DFT results

At the PBEsol level, Sr3ZrTiRuO9 (P3m1) (-1.6% uniaxial strain along [0001]) (remark: doubtful: the average over energy may be far from the value at the Fermi level itself, and can even change the other way) shows a N(E) within ~0.4 eV of E_F of 0.208 states/eV per atom and a spin polarisation in the vicinity of the Fermi level of -53.81 %.

According to PBEsol, IrRu2Co (No. 187) (remark: doubtful) has a magnetic moment per atom of 0.28 μB/atom.

According to r2SCAN, Ge2SiN4 (No. 9) (under +3.38% shear between [010] and [001]) has a conduction-band effective mass of 0.30 m_e.

According to PBE, a 2D sheet of ordered Mo0.5W0.5Te2 (in-plane strain: +1.5%, biaxial) has an electron affinity of 3.70 eV.

At the MACE-MPA-0 (machine-learned potential) level, Cd2HfTiO6 (No. 146) shows a B_0 of 111 GPa.

At the r2SCAN level, 2H-SiC (No. 186) shows an atomic volume of 10.4 Å^3/atom. Measurements on it find a volume of 10.34 Å³/atom (diffraction).

According to r2SCAN, CSi3O8 (C2/m) has an atomic volume of 7.6 Å^3/atom.

According to WC, Cu2InGaO4 (No. 164) has a conduction-band effective mass of 0.47 m_e.

At the SevenNet-l3i5 (machine-learned potential) level, CaSrTi2O6 (No. 99) shows an atomic volume of 12.2 Å^3/atom.

At the SevenNet-0 (machine-learned potential) level, Zr4TaC5 (I4/mmm) shows an atomic volume of 12.7 Å^3/atom.

At the rSCAN level, CrF3 (R-3c) (spins alternating (10-10) planes) shows a largest local spin magnetic moment μ_spin of 2.819 μ_B. Experiment gives CrF3 (R-3c) an ordered moment of 3 μB (for Cr, 4.2 K).

According to r2SCAN, La2YAlO6 (No. 6) (remark: doubtful: it includes the strain energy of another functional's geometry) has an E_form of -3.58 eV/atom.

According to PBEsol, ordered Sc0.8In0.2N (No. 166) has a unit-cell parameter a of 3.193 Å, a unit-cell edge length c of 38.78 Å, a mass per unit volume of 5.306 g cm⁻³ and a mean nearest-neighbour distance of 2.241 Å.

According to Buckingham (force field), TiO2(B) (C2/m) (-3% uniaxial strain along [010]) has an atomic volume of 11.8 Å^3/atom. Measurements on unstrained TiO2 (P42/mnm) find a volume of 10.41 Å³/atom (diffraction).

According to r2SCAN, Cs2NaLuCl6 double perovskite (No. 225) has a theoretical band gap of 6.02 eV.

According to mBJ, Mg5S2Se2Te (No. 119) has a conduction-band effective mass of 0.30 m_e.

According to PBEsol, MnFePt2 (No. 123) (using the MnFeNi2 cell parameters) has a magnetic moment per atom of 0.58 μB/atom.

According to rigid-ion Morse (force field), ilmenite-type MgSnO3 (at 2.5 GPa) has an atomic volume of 11.3 Å^3/atom.

According to PBE, ordered GaP0.75As0.25 (No. 8) (uniaxial strain ∥ [010]: -1.5%) has an orientationally averaged effective hole mass (harmonic average) of 0.169 m_e, a strain energy E_s of 2.034 meV/atom and a tension-positive uniaxial stress of -1.933 GPa.

At the PET-OMAD-S (machine-learned potential) level, Ge5Si7 (P3m1) (-1% uniaxial strain along [1-100]) shows an atomic volume of 20.9 Å^3/atom.

At the PBEsol level, Tl5Ga3 (No. 12) shows a unit-cell parameter a of 11.73 Å, a lattice constant b of 6.305 Å, a unit-cell edge length c of 6.240 Å, a mass per unit volume of 10.38 g cm⁻³, a mean nearest-neighbour distance of 3.120 Å and a β (conventional cell) of 121.4 degrees.

At the PBEsol level, Hf3WSi8 (Amm2) shows a N(E) within ~0.4 eV of E_F of 0.406 states/eV per atom.

At the PBE+D3(BJ) level, ZrSSe (No. 164) shows a Hill shear modulus of 26.31 GPa, a VRH Young's modulus of 63.82 GPa, a C11 of 118.8 GPa, a C12 of 22.41 GPa, a C13 of 9.96 GPa and a C33 of 47.14 GPa.

At the PBE level, Ag (P6/mmm) shows an atomic volume of 18.2 Å^3/atom. In the lab, Ag (Fm-3m) shows a volume of 16.87 Å³/atom (diffraction).

According to PBEsol, Mg6S5Se (No. 156) has a total (electronic + ionic) dielectric constant of 6.8.

According to rev-vdW-DF2, fluorite-type LaH2 (Fm-3m) has a N(E) within ~0.2 eV of E_F of 0.292 states/eV per atom, an average Fermi velocity of 5.500 10⁵ m/s, a Hill shear modulus of 34.05 GPa, a VRH Young's modulus of 87.88 GPa, a C11 of 96.17 GPa and a C12 of 56.85 GPa.

According to GFN1-xTB (tight binding), GaN (uniaxial strain ∥ [1-100]: +1%) (remark: without LO-TO splitting) has a top zone-centre optical mode of 460 cm⁻¹. Measurements on unstrained GaN (P63mc) find a highest zone-centre phonon of 692 cm⁻¹ (300 K, inelastic x-ray scattering).

According to PBE, Ti2WMoSi4 (No. 6) (+2% biaxial strain parallel to (001)) has an atomic volume of 14.9 Å^3/atom.

According to r²SCAN+D4, Ga4Te2SeS (No. 156) (remark: doubtful: it includes the strain energy of another functional's geometry) has an E_form of -0.52 eV/atom.

According to GFN1-xTB (tight binding), MoSeS (P-3m1) (-1.6% biaxial strain in the (0001) plane) (remark: doubtful: it relaxed to a cell whose proportions differ from the given one's by over 8%) has an orientationally averaged effective hole mass (harmonic average) of 1.445 m_e, a strain energy E_s of 5.299 meV/atom and a ⟨σ_∥⟩ (tension positive) of -2.868 GPa.

According to PBE, LaYAl2O6 (No. 121) has an E_form of -3.29 eV/atom.

At the PBE+D3(BJ) level, HfTe2 (No. 164) (using the PdTe2 cell parameters) shows a mean nearest-neighbour distance of 2.758 Å and an average of the 6 shortest interatomic distances from the Hf site of 2.758 Å.